First-principles data

When In3Al2N2P3 in R3m (at 2.5 GPa) is calculated with PBEsol, the unit cell dimension a is 3.704 Å, the c is 46.71 Å, the density ρ is 4.661 g/cm³ and the average distance from each atom to its closest neighbor is 2.198 Å. We ran r2SCAN on NbWSi4 in C2/m (-3% biaxial strain in the (001) plane) and found that its unit cell dimension a is 8.353 Å, its b is 3.143 Å, its c is 6.606 Å, its density ρ is 8.004 g/cm³, its average distance from each atom to its closest neighbor is 2.588 Å and its d_min(Si–first shell) is 2.584 Å. We ran PBEsol on hexagonal gallium phosphide (-1.6% uniaxial strain along [0001]) and found that its unit cell dimension a is 3.841 Å, its c is 6.214 Å, its density ρ is 4.212 g/cm³, its average distance from each atom to its closest neighbor is 2.340 Å, its d_min(P–first shell) is 2.340 Å and its longest P bond length in the first coordination shell is 2.347 Å. As measured, GaP (P63mc) has a = 3.839, c = 6.34 Å (nanostructure, powder X-ray diffraction). As measured, unstrained GaP (F-43m) has a density of 4.13 g/cm³ (theoretical density). When MgZn3S3Se in R3m (+1% uniaxial strain along [1-100]) is calculated with PBEsol, the unit cell dimension a is 3.912 Å, the c is 38.10 Å, the density ρ is 3.930 g/cm³, the average distance from each atom to its closest neighbor is 2.353 Å, the d_min(Se–first shell) is 2.413 Å and the longest Se bond length in the first coordination shell is 2.439 Å. We ran r2SCAN on TiMoVN3 in Imm2 (at 6 GPa) and found that its unit cell dimension a is 2.935 Å, its b is 4.192 Å, its c is 9.061 Å, its density ρ is 7.053 g/cm³, its average distance from each atom to its closest neighbor is 2.056 Å and its d_min(Ti–first shell) is 2.049 Å. We ran PBE on SnGe₂Te₃ in No. 8 (-2% biaxial strain in the (100) plane) and found that its unit cell dimension a is 19.15 Å, its b is 4.231 Å, its c is 4.422 Å, its density ρ is 6.118 g/cm³, its average distance from each atom to its closest neighbor is 2.877 Å and its d_min(Te–first shell) is 2.825 Å. When K₅Ag₃ in No. 156 is calculated with PBE, the unit cell dimension a is 4.728 Å, the density ρ is 2.059 g/cm³ and the average distance from each atom to its closest neighbor is 3.408 Å. When Sc₅Al₂N₇ in No. 12 is calculated with PBEsol, the unit cell dimension a is 10.22 Å, the b is 3.081 Å, the c is 9.345 Å, the density ρ is 4.281 g/cm³, the average distance from each atom to its closest neighbor is 2.144 Å and the conventional unit cell angle β is 96.41 deg. When Bi₂InSbTe₆ in No. 160 (+2.4% biaxial strain in the (0001) plane) is calculated with PBE+D3(BJ), the unit cell dimension a is 4.430 Å, the c is 57.76 Å, the density ρ is 7.206 g/cm³, the average distance from each atom to its closest neighbor is 3.063 Å, the d_min(Te–first shell) is 2.942 Å and the longest Te bond length in the first coordination shell is 3.254 Å. When Au₂SnSe₃ in No. 44 is calculated with PBEsol, the unit cell dimension a is 4.363 Å, the b is 12.48 Å, the c is 5.856 Å, the density ρ is 7.805 g/cm³ and the average distance from each atom to its closest neighbor is 2.542 Å. When Li₂CoAlF₇ in No. 74 is calculated with PBE+U, the unit cell dimension a is 7.228 Å, the b is 10.19 Å and the c is 6.893 Å. We ran r2SCAN on Ag₂CuSn in No. 11 (-2.25% biaxial strain in the (010) plane) and found that its unit cell dimension a is 4.800 Å, its b is 4.688 Å, its c is 6.046 Å, its density ρ is 9.717 g/cm³, its average distance from each atom to its closest neighbor is 2.736 Å and its d_min(Sn–first shell) is 2.678 Å. We ran PBEsol on InSbS₄ in No. 65 and found that its unit cell dimension a is 8.344 Å, its b is 8.764 Å, its c is 3.840 Å, its density ρ is 4.315 g/cm³, its average distance from each atom to its closest neighbor is 2.532 Å and its d_min(S–first shell) is 2.523 Å. When Bi₂SSeTe in No. 160 (-1% biaxial strain in the (0001) plane) is calculated with PBE+D3(BJ), the unit cell dimension a is 4.130 Å, the c is 28.98 Å, the density ρ is 7.641 g/cm³, the average distance from each atom to its closest neighbor is 2.940 Å, the d_min(S–first shell) is 2.956 Å and the longest S bond length in the first coordination shell is 2.995 Å. When ScCu₂GaO₄ in No. 164 (-1.5% biaxial strain in the (0001) plane) is calculated with PBE, the unit cell dimension a is 3.087 Å, the c is 11.58 Å, the density ρ is 5.313 g/cm³, the average distance from each atom to its closest neighbor is 1.905 Å, the d_min(Ga–first shell) is 2.041 Å and the longest Ga bond length in the first coordination shell is 2.041 Å. We ran PBEsol on CuAuZn₂Ge₂ in No. 160 (-3% uniaxial strain along [0001]) and found that its unit cell dimension a is 4.185 Å, its c is 20.02 Å, its density ρ is 8.804 g/cm³, its average distance from each atom to its closest neighbor is 2.475 Å, its d_min(Ge–first shell) is 2.402 Å and its longest Ge bond length in the first coordination shell is 3.039 Å. We ran PBE on FeCoB₂ in No. 11 (-0.75% uniaxial strain along [010]) and found that its unit cell dimension a is 3.968 Å, its b is 2.986 Å, its c is 5.292 Å, its density ρ is 7.225 g/cm³, its average distance from each atom to its closest neighbor is 1.957 Å and its d_min(B–first shell) is 1.801 Å. We ran PBEsol on MgZn₇Te₈ in No. 6 and found that its unit cell dimension a is 7.472 Å, its b is 4.310 Å, its c is 14.21 Å, its density ρ is 5.453 g/cm³, its average distance from each atom to its closest neighbor is 2.636 Å and its conventional unit cell angle β is 90.02 deg. We ran PBEsol on Ti₂Ta₂Si₃Ge in No. 25 (+3.6% biaxial strain in the (001) plane) and found that its unit cell dimension a is 3.592 Å, its b is 7.916 Å, its c is 4.419 Å, its density ρ is 8.120 g/cm³, its average distance from each atom to its closest neighbor is 2.643 Å and its d_min(Si–first shell) is 2.615 Å. We ran r2SCAN+D3(BJ) on AlB₇N₈ in No. 187 and found that its unit cell dimension a is 2.602 Å, its c is 26.81 Å, its density ρ is 2.267 g/cm³, its average distance from each atom to its closest neighbor is 1.502 Å, its d_min(Al–first shell) is 1.502 Å and its longest Al bond length in the first coordination shell is 1.502 Å. We ran PBE on VP₂O₇ in No. 4 (-2.4% biaxial strain in the (100) plane) and found that its unit cell dimension a is 4.922 Å, its b is 7.916 Å, its c is 6.719 Å, its density ρ is 2.959 g/cm³, its average distance from each atom to its closest neighbor is 1.569 Å and its d_min(P–first shell) is 1.517 Å. Experimentally, VP2O7 (P21) has a = 4.772, b = 7.871, c = 6.862 Å (powder, diffraction, on the paper's own axes). We ran PBEsol on Mg2SnZnO4 in I4mm (at 4 GPa) and found that its unit cell dimension a is 3.046 Å, its c is 19.30 Å, its density ρ is 5.500 g/cm³, its average distance from each atom to its closest neighbor is 2.060 Å, its d_min(Zn–first shell) is 1.967 Å and its longest Zn bond length in the first coordination shell is 2.163 Å. We ran r2SCAN on tetragonal Ruddlesden-Popper Sr₃Hf₂O₇ and found that its unit cell dimension a is 4.108 Å, its c is 20.90 Å, its density ρ is 6.891 g/cm³, its average distance from each atom to its closest neighbor is 2.187 Å, its d_min(Hf–first shell) is 2.054 Å and its longest Hf bond length in the first coordination shell is 2.082 Å. When Sb₂FeGaO₆ in No. 146 (-3% biaxial strain in the (0001) plane) is calculated with PBEsol, the unit cell dimension a is 5.388 Å, the c is 14.16 Å, the density ρ is 6.508 g/cm³, the average distance from each atom to its closest neighbor is 1.941 Å, the d_min(O–first shell) is 1.898 Å and the longest O bond length in the first coordination shell is 2.151 Å. When C16 Zr₂Ni in No. 140 is calculated with PBE, the unit cell dimension a is 6.502 Å, the c is 5.238 Å, the density ρ is 7.233 g/cm³, the average distance from each atom to its closest neighbor is 2.715 Å, the d_min(Ni–first shell) is 2.619 Å and the longest Ni bond length in the first coordination shell is 2.763 Å. As measured, it has a = 6.477, c = 5.241 Å and a density of 7.234 g/cm³ (single crystal, 293 K). We ran PBEsol on TiWRh₂ in No. 123 (+1.6% biaxial strain in the (001) plane) and found that its unit cell dimension a is 2.827 Å, its c is 7.345 Å, its density ρ is 12.38 g/cm³, its average distance from each atom to its closest neighbor is 2.709 Å, its d_min(Ti–first shell) is 2.704 Å and its longest Ti bond length in the first coordination shell is 2.827 Å. We ran PBE on HfMo3N4 in P2/m (-1% biaxial strain in the (001) plane) and found that its unit cell dimension a is 4.952 Å, its b is 2.897 Å, its c is 5.776 Å, its density ρ is 10.47 g/cm³, its average distance from each atom to its closest neighbor is 2.186 Å and its d_min(Mo–first shell) is 2.166 Å. When ScGaAl₂N₄ in No. 111 is calculated with PBEsol, the unit cell dimension a is 4.511 Å, the c is 4.563 Å, the density ρ is 4.017 g/cm³, the average distance from each atom to its closest neighbor is 1.938 Å, the d_min(N–first shell) is 1.913 Å and the longest N bond length in the first coordination shell is 2.052 Å. We ran PBEsol on Cu₂TiWO₆ in No. 146 (at 6 GPa) and found that its unit cell dimension a is 5.059 Å, its c is 13.80 Å, its density ρ is 7.406 g/cm³, its average distance from each atom to its closest neighbor is 1.903 Å and its Cu-site bond length averaged over the 6 nearest neighbours is 2.134 Å. When W₄Ag₃ in No. 42 is calculated with r2SCAN, the unit cell dimension a is 3.157 Å, the b is 4.426 Å, the c is 32.84 Å, the density ρ is 15.33 g/cm³, the average distance from each atom to its closest neighbor is 2.718 Å and the d_min(Ag–first shell) is 2.718 Å. We ran PBEsol on InGa2AlSb4 in Pm and found that its unit cell dimension a is 6.207 Å, its b is 4.405 Å, its c is 8.826 Å, its density ρ is 5.286 g/cm³, its average distance from each atom to its closest neighbor is 2.670 Å and its conventional unit cell angle β is 90.03 deg. We ran PBEsol on beta-quartz silica and found that its unit cell dimension a is 5.107 Å, its c is 5.588 Å, its density ρ is 2.372 g/cm³ and its average distance from each atom to its closest neighbor is 1.625 Å. Experimentally, SiO2 (P6222) has a = 5.01, c = 5.47 Å (β-quartz, high-temperature phase) and a density of 2.533 g/cm³ (β-quartz).